| crystal | symmetry | case | measured | theory | remark | result |
|---|---|---|---|---|---|---|
| MnCoPd2 | Pmmm | (110) surface, 6.7 Å film | - | revPBE | - | net magnetic moment 1.66 μB/atom |
| TaWC2 | #25 | W_{Ta}×, 32-atom cell, from the pure elements | - | DFT-PBEsol | - | formation energy -0.07 eV |
| Ni2GeSi | #31 | (100) slab, 8.4 Å film | - | SevenNet-0 (machine-learned potential) | - | surface energy 1.27 J/m2 |
| NaHFCl | #160 | (11-20) slab, 6.1 Å film | - | PW91 | doubtful: it includes the strain energy of another functional's geometry | surface energy 0.16 J/m2 |
| C54 titanium digermanide | - | - | volume = 15.97 Å³/atom (diffraction) | MACE-MPA-0 (machine-learned potential) | - | volume 16.0 Å³/atom |
| SnGe2Te3 | #8 | - | - | DFT (LDA) | - | calculated band gap 0.28 eV |
| In2GaAl2As5 | #8 | Ga_{Al}× (site 2 of 2), 30-atom cell, from the pure elements | - | MACE-MPA-0 (machine-learned potential) | - | formation energy 0.27 eV |
| Cd3ZnTe2Se2 | #35 | As_{Se}, 25% As | - | DFT (LDA) | - | lattice constant a 8.601 Å; lattice constant b 8.696 Å; lattice constant c 6.077 Å; mean distance from the doped site to its 4 nearest neighbours 2.516 Å; change in volume per atom -0.613 % |
| La2SSe2 | #187 | (11-20) slab, 4.6 Å film | - | DFT-r2SCAN | - | ionization energy 4.80 eV |
| Nb3CN2 | P-6m2 | neutral N vacancy, 24-atom cell | - | DFT-PBEsol | - | mean outward shift of the defect site's first shell of neighbours 0.023 Å; largest shift of a host atom 0.024 Å |
| PtPdTe2Se2 | #6 | - | - | vdW-DF-cx | - | calculated band gap 0.00 eV |
| HgLi3 | #225 | (110) slab, 9.2 Å film | - | DFT-PBE | - | mean distance to the nearest neighbour 2.808 Å; distance between the film's outermost nuclei 7.481 Å; shortest distance between two atoms 2.780 Å |